compound; space group; functional; result; measured
trigonal ordered Si0.5Ge0.5; P-3m1; GFN1-xTB (tight binding); "elastic stiffness constant C33 144.1 GPa; elastic stiffness constant C44 30.90 GPa; Poisson's ratio (Hill) 0.289; theoretical Vickers hardness (H_v, empirical model) 5.621 GPa; speed of sound (longitudinal, polycrystalline) 5.898 km s⁻¹; polycrystalline transverse sound velocity 3.212 km s⁻¹"; -
GaAlAsSb; R3m; DFT (PBE); "elastic stiffness constant C33 112.3 GPa; elastic stiffness constant C44 29.49 GPa"; -
2H-tungsten diselenide; -; GFN1-xTB (tight binding); "elastic stiffness constant C33 77.24 GPa; elastic stiffness constant C44 17.52 GPa; Poisson's ratio (Hill) 0.207"; WSe2 (2H, P63/mmc): C33 52.1 GPa (few layers, 300 K, Raman spectroscopy with linear chain analysis), C44 18.6 GPa (few layers, 300 K, Raman spectroscopy with linear chain analysis)
HgCl2; R-3m; rev-vdW-DF2; "elastic stiffness constant C33 23.81 GPa; elastic stiffness constant C44 5.14 GPa; Poisson's ratio (Hill) 0.414"; -
trigonal GaInN3Y; P3m1; r2SCAN+rVV10; "elastic stiffness constant C33 370.2 GPa; elastic stiffness constant C44 84.46 GPa; Poisson's ratio (Hill) 0.330; speed of sound (longitudinal, polycrystalline) 6.325 km s⁻¹; polycrystalline transverse sound velocity 3.187 km s⁻¹; Debye temperature (elastic) 463.3 K"; -
trigonal In2N3Y; P-3m1; DFT (PBE); "elastic stiffness constant C33 292.5 GPa; elastic stiffness constant C44 70.95 GPa; Poisson's ratio (Hill) 0.271; speed of sound (longitudinal, polycrystalline) 6.051 km s⁻¹; polycrystalline transverse sound velocity 3.391 km s⁻¹; Debye temperature (elastic) 470.8 K"; -
wurtzite zinc selenide; P6_3mc; DFT (LDA); "elastic stiffness constant C33 128.5 GPa; elastic stiffness constant C44 23.70 GPa"; -
InAl2As3; I-4m2; DFT (PBEsol); "elastic stiffness constant C33 95.00 GPa; elastic stiffness constant C44 44.55 GPa; Poisson's ratio (Hill) 0.280; theoretical Vickers hardness (H_v, empirical model) 5.185 GPa; speed of sound (longitudinal, polycrystalline) 5.030 km s⁻¹; polycrystalline transverse sound velocity 2.782 km s⁻¹"; -